rVV10 run on reedmergnerite (NaSi3BO8) finished: single-crystal elastic constant C33 = 119 GPa, single-crystal elastic constant C44 = 56.7 GPa, single-crystal elastic constant C66 = 37.3 GPa
LC-ωPBE run on orthorhombic Ba4B11O20F (Cmc2_1, no. 36), structure relaxed at the r²SCAN level finished: theoretical minimum direct band gap = 12.31 eV
LAK run on tetragonal Eu2ZnGe2OS6 (P-42_1m, no. 113) finished: cell parameter a = 9.464 Å, cell parameter along the c axis = 6.228 Å; vs observed: a = 9.397, c = 6.159 Å (powder XRD)
rVV10 run on NaSmP2S6 (P21/c) (remark: 4f levels left out) finished: theoretical minimum direct band gap = 2.70 eV
BLYP run on orthorhombic LiGaS2 (Pna2_1, no. 33) finished: volume = 21.5 Å3/atom; vs observed: volume 20.01 Å³/atom (diffraction)
LAK run on rhombohedral perovskite CsGeBr3, at the r2SCAN+rVV10 geometry finished: theoretical electronic band gap = 1.36 eV
PBE0 run on monoclinic KCu4AsS4 (P2_1, no. 4) finished: volume = 20.0 Å3/atom; vs observed: volume 19.65 Å³/atom (293 K, diffraction)
PBE0 run on alpha-MoSi2 (I4/mmm) finished: compression modulus = 233 GPa; vs observed: bulk modulus 193.5 GPa (tetragonal, sample density 6.041 g/cm3, about 97% dense)
HSE06 run on α-Li2O finished: theoretical electronic band gap = 6.66 eV; vs observed: band gap 8.0 eV
r2SCAN+D4 run on cubic Y2O3 (Ia-3) finished: theoretical electronic band gap = 4.69 eV; vs observed: band gap 5.6 eV (cubic)
HSEsol run on Heusler LiPd2Ge (Fm-3m) finished: cell parameter a = 5.962 Å; vs observed: a = 6.008 Å (Heusler L21, 300 K, powder XRD)
r2SCAN+U run on rutile FeF2 (P4_2/mnm, no. 136) finished: spin moment at the Fe site = 3.45 Bohr magnetons; vs observed: ordered moment 4.05 μB (rutile, powder, for Fe, neutron diffraction)
RPBE run on rocksalt NiO (remark: in its own antiferromagnetic order) finished: magnetization M = 0.00 μB per atom
HSE06 run on hexagonal SrIn2As2 (P6_3/mmc, no. 194) finished: volume = 28.5 Å3/atom
r2SCAN with spin-orbit coupling, by independent particles and with the shift to HSE06's gap run on rock-salt BaSe (Fm-3m), on the r2SCAN+rVV10 structure finished: high-frequency relative permittivity = 4.76; vs observed: electronic permittivity 4.9 (rock-salt)
r2SCANh run on hexagonal Pt2B (P6_3/mmc, no. 194) finished: volume = 12.7 Å3/atom
PBEsol run on Na3Li(SO4)2·6H2O (R3c) finished: compression modulus = 32 GPa
PET-OMat (a learned potential that was trained on PBE), at its own relaxed structure and not DFT's run on 1T-ZrS2 (P-3m1, no. 164) finished: E_form = -1.54 eV/atom; vs observed: formation enthalpy -577.4 kJ/mol (hexagonal, 298 K)
revPBE+D3 run on Ni3V2O8 (Cmce) (remark: D3 may have made this false) finished: volume = 10.6 Å3/atom; vs observed: volume 10.70 Å³/atom (diffraction)
vdW-DF-cx run on CoPt3 (Pm-3m) finished: polycrystalline shear modulus G = 104 GPa, tensile modulus (isotropic) = 273 GPa, isotropic Poisson ratio ν = 0.308, single-crystal elastic constant C11 = 337 GPa, single-crystal elastic constant C12 = 187 GPa, single-crystal elastic constant C13 = 187 GPa; vs observed: C11 297 GPa (L12 ordered (Cu3Au type), single crystal, 300 K, inelastic neutron scattering)
G₀W₀@r2SCAN, plus r2SCAN's shift by spin-orbit coupling run on tetragonal Tl4CdI6 (P4/mnc, no. 128), at the r2SCAN+rVV10 geometry finished: theoretical electronic band gap = 2.91 eV; vs observed: band gap 2.8 eV (direct)
rev-vdW-DF2 run on filled skutterudite PrFe4P12 (remark: 4f moments left out) finished: spin moment at the Fe site = 0.00 Bohr magnetons
PET-MAD (a learned potential that was trained on r2SCAN), at its own relaxed structure and not DFT's run on beta-K3AlF6 (I4/m) finished: E_form = -3.46 eV/atom; vs observed: K3AlF6 (I41/a): formation enthalpy -3330 kJ/mol (298 K, thermochemical tables)
r2SCAN+rVV10 run on α-PdSn2 finished: E_form = -0.37 eV/atom; vs observed: formation enthalpy -150 kJ/mol (at 300 K, by direct drop calorimetry)
HSE06 run on orthorhombic Na2W2O7 (Cmce, no. 64) finished: ε(0) = 8.7; vs observed: static permittivity 8.1 (ceramic, microwave frequency)
r2SCAN+D4 run on KPb2Cl5 (P21/c) (remark: it relaxed far from the starting structure; without LO-TO splitting) finished: ω_max(Γ) = 218 cm⁻¹
HSE06+D3 run on rhombohedral CsYTe3O8 (R-3, no. 148) finished: E_form = -1.76 eV/atom
LAK run on hexagonal CeCo3B2 (P6/mmm, no. 191) finished: spin moment at the Ce site = 0.77 Bohr magnetons, spin moment at the Co site = 1.16 Bohr magnetons
MS2 run on haydeeite (Cu3Mg(OH)6Cl2) finished: theoretical minimum direct band gap = 1.84 eV
AM05 run on KTP-type RbTiO(PO4) finished: volume = 14.1 Å3/atom; vs observed: volume 13.91 Å³/atom (293 K, diffraction)
r2SCANh run on antifluorite Mg2Sn (Fm-3m, no. 225) finished: single-crystal elastic constant C33 = 91.2 GPa, single-crystal elastic constant C44 = 40.2 GPa, single-crystal elastic constant C66 = 40.2 GPa; vs observed: C44 36.6 GPa (300 K)
LDA run on C15 GdFe2 (Fd-3m, no. 227) finished: volume = 14.3 Å3/atom